Computed values

ordered AlP0.25As0.75 in Amm2, no. 38, neutral V(Al) (next to 2 As and 2 P), calculated in a cell of 32 atoms | DFT (PBEsol) (remark: doubtful) | total spin magnetic moment of the cell 0.440 Bohr magnetons | maximum local spin moment 0.048 Bohr magnetons
Li2CoTiO4 in C2/m | hybrid DFT (HSE06) | calculated energy gap between occupied and unoccupied states 2.367 eV | maximum local spin moment 0.894 Bohr magnetons
nickel monosilicide (NiSi), (001)-oriented film, thickness ~8 Å, Co replacing the outermost Ni atoms | DFT (PBEsol) | D(E) averaged from about 0.2 eV below to about 0.2 eV above EF 0.439 states/eV per atom
GaNbO4 in Cmmm, (010) surface, 13.4 Å film | DFT (PBEsol) | valence band maximum below the vacuum level 7.2 eV
ordered Zr0.5Ti0.5O2 in Pmma, no. 51 | DFT (PBE) | calculated band gap Eg 2.1 eV [experiment: Zr0.5Ti0.5O2 (alloy, Pbcn): band gap = 3.65 eV (diffuse reflectance at room temperature)]
TiRuIrAl in P4mm, no. 99 | DFT (PBEsol) | atomic volume 14 Å3/atom
ordered Ga0.75Al0.25N in Amm2, no. 38, neutral V(N) (next to 4 Ga), relative to the pure elements, supercell of 32 atoms | DFT-LDA (remark: doubtful: it includes the strain energy of another functional's geometry) | defect formation energy 4.6 eV
VSnSe4 in P2/m, no. 10, two-dimensional (2D) nanosheet, 1 ML | SevenNet-l3i5 (machine-learned potential) (remark: doubtful: it includes the strain energy of another functional's geometry) | formation energy from the elements -0.4 eV/atom
Ga5AlN4P2 in P3m1, no. 156, neutral V(Ga) (site 1 of 5), relative to the pure elements, supercell of 36 atoms | PW91 (remark: doubtful: it includes the strain energy of another functional's geometry) | defect formation energy -0.4 eV
pyrite-type nickel disulfide in Pa-3, no. 205 | MS2 | D(E) averaged from about 0.4 eV below to about 0.4 eV above EF 0.750 states/eV per atom
bismuth telluroiodide (BiTeI) in P3m1, no. 156, two-dimensional (2D) nanosheet, 3 monolayers | PBE+D3(BJ) (remark: doubtful) | valence band maximum below the vacuum level 5.9 eV
Zn8Se2TeS5 in Pm | HSE06+D3(BJ) | calculated band gap Eg 1.9 eV